Simulation summary

formula  space group  method  remark  result  measured
Nd2 O5 Se2 Ti2  #65  r2SCAN  4f levels left out  computed smallest valence-to-conduction band separation at the same k-point 0.77 eV  -
Ge1 Pd1 S3  #12  HSE06  -  computed smallest valence-to-conduction band separation at the same k-point 2.96 eV; density 3.45 g/cm3; ΔE vs. competing phases -16 meV/atom  Ge1 Pd1 S3 (monoclinic): density = 4.298 g/cm³ (X-ray density)
Ba5 O6  #8  HSE06  -  computed smallest valence-to-conduction band separation at the same k-point 3.57 eV  -
H6 Ir1 Na1 Sr1  #216  r2SCAN  -  computed smallest valence-to-conduction band separation at the same k-point 3.75 eV  -
K1 P8  #1  HSE06  -  computed smallest valence-to-conduction band separation at the same k-point 2.25 eV  -
Cs2 Cu2 Se4 Ti1  #132  HSE06  -  computed smallest valence-to-conduction band separation at the same k-point 2.68 eV  -
Cs2 F6 In1 Li1  #225  HSE06  -  computed smallest valence-to-conduction band separation at the same k-point 7.75 eV; density 4.95 g/cm3; ΔE vs. competing phases 36 meV/atom  -
Ca1 Cl6 Ga2  #148  HSE06  -  computed smallest valence-to-conduction band separation at the same k-point 5.03 eV  -
Br1 Hg1  #139  HSE06  -  computed smallest valence-to-conduction band separation at the same k-point 3.48 eV  -
O4 Si1 Tl4  #82  r2SCAN  -  computed smallest valence-to-conduction band separation at the same k-point 2.60 eV  -
Na2 O1  #225  HSE06+D3  -  computed smallest valence-to-conduction band separation at the same k-point 3.81 eV; density 2.65 g/cm3; ΔE vs. competing phases -461 meV/atom  density = 2.36 g/cm³
2H-CuAlO$_2$  #194  HSE06  -  computed smallest valence-to-conduction band separation at the same k-point 3.94 eV; density 5.11 g/cm3  CuAlO2 (delafossite, R-3m): density = 5.06 g/cm³
chalcopyrite MgSiN$_2$  -  r2SCAN+rVV10  -  computed smallest valence-to-conduction band separation at the same k-point 4.23 eV  MgSiN2 (Pna21): smallest direct gap = 6.35 eV (film, optical transmittance)
As2 Be3  #224  HSE06  -  computed smallest valence-to-conduction band separation at the same k-point 0.58 eV  -
Cs2 O12 Te1 W3  #173  HSE06  -  computed smallest valence-to-conduction band separation at the same k-point 4.09 eV; computed band-gap energy (incl. SOC) 3.86 eV  -
Ba2 Ge1 S10 Sb4  #135  HSE06  -  computed smallest valence-to-conduction band separation at the same k-point 1.85 eV  -